Simulation summary

GaS (R3m), +3.6% uniaxial strain along [0001] by PBE0@PBE → calculated energy gap 3.18 eV [lab value: GaS (3-layer polytype, R3m): band gap = 2.53 eV (nanostructure, optical)]
Ga2SeS (P3m1), P3m1 order with 33% unlike pairs by PBE+D3(BJ) → volume per atom 23.1 Å³/atom
TaMn6Al3As3 (tantalum manganese aluminum arsenide) (P-6m2), biaxial ε∥ = -3.6%, (0001) plane by MACE-MPA-0 (machine-learned potential) → E_strain 23.15 meV/atom, direction-averaged in-plane stress σip (positive for tension) -8.263 GPa
CsHSO4 (P21/c), uniaxially strained by -2.4% along [100] by PBEsol → a-axis lattice constant 7.988 angstrom, cell length b 5.872 angstrom, length of lattice vector c 10.98 angstrom, crystal density 3.404 g/cm^3, average nearest-neighbour interatomic distance 1.566 angstrom, smallest first-neighbour distance of hydrogen 1.077 angstrom [lab value: CsHSO4 (P21/c): a = 7.781, b = 8.147, c = 7.722 Å (single crystal, single-crystal X-ray diffraction, on the paper's own axes); unstrained CsHSO4 (P21/c): density = 3.35 g/cm³]